compound & symmetry & case & theory & remark & result & measured \\
\hline
Sc$_4$RuAl$_3$ & Im$\bar{3}$m & - & PBEsol with the coupling to phonons & - & Sommerfeld coefficient γ 43.15 mJ/(mol K²) & - \\
Ta$_5$W$_4$ & I4/mmm & (1 1 0)-oriented surface & DFT-r2SCAN & - & surface energy 2.98 J/m² & - \\
K3Tl4Te4 & Immm & - & DFT-r2SCAN & - & shear modulus 5 GPa; Young's modulus 13 GPa & - \\
Al$_5$As$_3$Se$_2$S & Pmm2 & carriers: both & a thermal average over PBEsol's bands (fitted to HSE06's, with spin-orbit coupling) & - & holes' conductivity mass on HSE06's bands 0.444 mₑ & - \\
ZnO (zinc oxide) & P6$_3$mc & temperature: 300, grain: 50 & Boltzmann equation in PET-MAD, on a structure that the potential relaxed and DFT didn't & - & mean lattice thermal conductivity in grains of 50 nm at 300 K by the Boltzmann equation in a learned potential 18.05 W/(m K) & - \\
Ba$_3$Pd$_6$In$_5$ & Immm & - & r2SCAN with the coupling to phonons & - & Sommerfeld coefficient γ in r2SCAN, with any correction for spin-orbit coupling 27.27 mJ/(mol K²) & - \\
Ca$_2$Pd$_2$Ge & C2/c & - & phonons alone in r2SCAN, at 300 K & - & mean free path of electrons at 300 K 3.95 nm; phonon-limited resistivity at 300 K in r2SCAN, with any correction for spin-orbit coupling 54.55 μΩ cm & - \\
LiMgFeO3 & Imm2 & - & r2SCAN+U & - & bulk modulus 155 GPa & - \\
SiTeS & P$\bar{1}$ & - & DFT-r2SCAN & - & magnetic moment 0.00 μB per atom & - \\
Th3P4-type Nd$_3$S$_4$ & - & - & DFT-r2SCAN & 4f moments left out & magnetic moment 0.00 μB per atom & - \\
Bi$_2$TeS$_2$ & R3m & temperature: 300 & HSE06+D3 & - & lattice thermal conductivity in its best direction at 300 K by the Boltzmann equation in HSE06 2.41 W/(m K); mean lattice thermal conductivity with one isotope of each element at 300 K by the Boltzmann equation in HSE06 1.99 W/(m K); share of the heat-carrying phonons' scattering that is by four-phonon collisions at 300 K by the Boltzmann equation in HSE06 7.1 %; free path beyond which half of the heat is carried at 300 K by the Boltzmann equation in HSE06 31.4 nm; lattice thermal conductivity along a at 300 K by the Boltzmann equation in HSE06 2.41 W/(m K); lattice thermal conductivity along b at 300 K by the Boltzmann equation in HSE06 2.41 W/(m K) & - \\
ScPdGe & P$\bar{6}$2m & - & anisotropic Eliashberg theory in PBEsol & - & superconducting temperature by anisotropic Eliashberg theory 1.8 K & superconducting temperature 0.9 K (by resistivity and heat capacity, on a polycrystal) \\
scheelite zirconium germanate & - & - & r2SCAN+rVV10 & - & largest acousto-optic figure of merit for longitudinal sound 1.26 10⁻¹⁵ s³/kg; largest Brillouin figure n⁷p²/ρv 56.9 10⁻⁹ m² s/kg; change of the mean refractive index with pressure -1.15 10⁻³ per GPa; largest stress-optic coefficient 5.19 per TPa & - \\
corundum-type Mg$_4$Ta$_2$O$_9$ & - & - & DFT-HSE06 & - & computed band gap 6.03 eV & - \\
Sr$_2$Hf$_3$O$_8$ & C2/m & - & PBE0 & - & magnetic moment 0.00 μB per atom & - \\
Ho2Ir5B4 & Fmmm & - & DFT-r2SCAN & - & phonon-limited resistivity at 300 K 49.0 μΩ cm & - \\
Ca$_3$V$_2$O$_8$ (calcium orthovanadate) & C2/m & - & r2SCAN+rVV10 & - & density 3.53 g/cm³; energy above competing phases -10 meV/atom; cohesive energy 6.15 eV/atom & Ca3V2O8 (R3c): density 3.177 g/cm³ (X-ray density) \\
kusachiite (copper bismuth oxide) & - & - & DFT-r2SCAN & - & shear modulus 28 GPa; Young's modulus 73 GPa & - \\
Ca$_3$CdO$_4$ & Cmmm & - & r2SCANh & - & electronic permittivity 3.71; lowest optical vibration at Γ 112 cm⁻¹; highest vibration at Γ, with the longitudinal shift 562 cm⁻¹ & - \\
DyInO$_3$ (dysprosium indate) & Pnma & - & DFT-HSE06 & 4f levels left out & computed least direct gap 4.30 eV & - \\
τ-Nb$_2$Co$_{21}$B$_6$ & - & - & revTPSS & - & formation energy -0.29 eV per atom & - \\
LuAl$_3$C$_3$ & P6$_3$/mmc & - & AMSET without the carriers' screening of phonons (r2SCAN's bands fitted to HSE06's, with spin-orbit coupling) & - & share of polar phonons in the pure crystal's scattering of holes at 900 K 99 %; ratio of the best axis's peak power factor with holes at 900 K by AMSET to the worst axis's at that doping 48.2; peak power factor with holes at 900 K by AMSET along the best axis 13.9 μW/(cm K²); conductivity with 10¹⁹ holes per cm³ at 900 K by AMSET 26 S/cm; mobility with 10¹⁹ holes per cm³ at 900 K by AMSET 16 cm²/(V s) & - \\
Sb$_2$OS$_2$ (antimony oxysulfide) & P4/nmm & - & rev-vdW-DF2 & - & volume 20.2 Å³ per atom & Sb2OS2 (P-1): volume 22.01 Å³/atom (diffraction) \\
Ca$_3$PbSe$_4$ & Pmmm & (1 0 1)-oriented surface & r2SCAN+rVV10 & - & surface energy 0.65 J/m² & - \\